When the InGa2Bi3(100) surface (space group I-4m2) (d_slab = 9.3 Å) is calculated with GGA-PBE, the electron work function is 4.04 eV.
We ran LDA on Cu substituting for Mg in antifluorite Mg2Ge (space group Fm-3m) (1 in 32) (remark: doubtful: it includes the strain energy of another functional's geometry) and found that its substitution energy is 1.17 eV.
When the LaIn3(111) surface (space group Pm-3m) (d_slab = 8.2 Å) is calculated with PBEsol+D3(BJ), the electron work function is 3.55 eV.
We ran LDA on the GaBSb2(11-20) surface (space group R3m) (d_slab = 4.0 Å) and found that its ionization potential (IP) is 5.07 eV.
When ZnAg3 (space group P63/mmc) is calculated with r2SCAN+D3(BJ), the DOS within ~0.4 eV of EF is 0.263 states/eV per atom.
When Nb2W2S5Se3 (space group Pm) is calculated with r2SCAN+D3(BJ), the average distance from Se to its 3 nearest neighbors is 2.567 angstrom.
When As substituting for C (site 2 of 2) in Si2CGe (space group P3m1) (1 in 8) is calculated with GGA-PBEsol, the substitution energy is -0.43 eV.
When SnWO5 (space group Pmc21) is calculated with r²SCAN (remark: doubtful), the average electron effective mass is 0.44 m_0.
We ran GGA-PBEsol on HfTi5N6 (space group P2/m) and found that its DOS within ~0.4 eV of EF is 0.395 states/eV per atom.
We ran HSE06@PBE on a sheet of HfSSe (space group P3m1) (2 layers) and found that its CBM depth below vacuum is 4.67 eV.
We ran revPBE on N(C) in ordered Ta0.5Nb0.5C (space group R-3m) (site fraction 1/14) and found that its DOS within ~0.4 eV of EF is 0.331 states/eV per atom.
We ran HSE06@PBE on ordered Si0.75Ge0.25 (space group C2) and found that its calculated VBM–CBM gap is 1.58 eV.
We ran GGA-PBEsol on the FeSbAs(100) surface (space group Pmn21) (d_slab = 6.1 Å) (remark: doubtful) and found that its electron work function is 4.29 eV.
We ran r²SCAN on neutral Ga(As) in GaAs (gallium monoarsenide) (32-atom host supercell) (remark: doubtful: the moment doesn't fit the electron count, so bands are partly filled on this k-mesh) and found that its total magnetic moment per cell is 0.889 μ_B and its highest spin moment of any atom is 0.106 μ_B.
When Nb(Zr) in ferroelectric orthorhombic zirconium(IV) oxide (with 25% niobium) is calculated with GGA-PBEsol, the total magnetic moment per cell is 1 μ_B.
We ran MACE-MPA-0 (machine-learned potential) on ErTlSeTe (space group R3m) and found that its stiffness matrix element C44 is 20.41 GPa.
We ran r²SCAN on a slab model of the (110) surface of PtNiZn2 (~9 Å thick ({101} of the parent tetragonal lattice), outermost Ni replaced by Pd) and found that its electron work function is 4.86 eV.
When SnGe2O6 (space group C2/c) is calculated with SevenNet-l3i5 (machine-learned potential), the formation energy per atom is -1.59 eV/atom.
We ran RPBE on GeCSi6 (space group R3) and found that its volume is 16.4 Å³ per atom.
We ran PBE+D4 on the (110) surface plane of GaP (gallium monophosphide) (d_slab = 9.6 Å) and found that its CBM depth below vacuum is 4.38 eV. Experimentally, the (110) surface of GaP (F-43m) has an electron affinity of 3.74 eV ((110) face, photoemission ionisation energy less the band gap).
When Ti(Nb) in YNbO4 (yttrium orthoniobate) (space group P2/c) (site fraction 1/4) is calculated with GGA-PBEsol, the substitution energy is 1.78 eV.
When YSc2Al2N5 (space group C2/m) is calculated with GGA-PBEsol, the mass per unit volume is 4.672 g/cm³, the average nearest-neighbor distance ⟨dNN⟩ is 2.128 angstrom, the a is 10.28 angstrom, the unit cell dimension b is 3.090 angstrom, the length of lattice vector c is 7.667 angstrom and the angle between the a and c axes of the conventional cell is 117.9 °.
We ran r²SCAN on ordered Mg0.2Zn0.8S (space group Imm2) and found that its formation energy per atom is -1.12 eV/atom.
We ran GGA-PBE on the monoclinic aluminum orthoniobate(100) surface (d_slab = 11.7 Å) and found that its CBM depth below vacuum is 4.29 eV.
When the ordered Sc0.5Ga0.5N(11-20) surface (space group R-3m) (d_slab = 4.6 Å) is calculated with GGA-PBE, the CBM depth below vacuum is 3.54 eV.
When the L12 Fe3Pt(111) surface (d_slab = 6.4 Å) is calculated with GGA-PBEsol, the DOS within ~0.2 eV of EF is 1.298 states/eV per atom, the spin polarization around the Fermi energy is -63.29 % and the highest spin moment of any atom is 2.798 μ_B.
We ran PET-OMAD-S (machine-learned potential) on the (10-10) surface of MoN (space group P63/mmc) (12.3 Å film) and found that its surface energy is 1.85 J/m².
When Si substituting for P in AlGaNP (space group R3m) (1 in 7) is calculated with PET-OMat-S (machine-learned potential), the substitution energy is 2.25 eV.
We ran GGA-PBEsol on Pt(Cu) in Cu2Al3 (space group P-3m1) (site fraction 1/12) and found that its substitution energy is -2.18 eV.
We ran MACE-MPA-0 (machine-learned potential) on As(Si) (next to 6 Co, 1 Rh and 6 Si) in RhCo3Si4 (space group R3) (site fraction 1/16) and found that its substitution energy is 1.25 eV.
When epsilon-copper(I) antimonide is calculated with PW91, the DOS within ~0.2 eV of EF is 0.308 states/eV per atom.
We ran GGA-PBE on the Ga2GeSiO7(010) surface (space group Cm) (d_slab = 12.4 Å) (remark: doubtful: it includes the strain energy of another functional's geometry) and found that its surface energy is 0.96 J/m².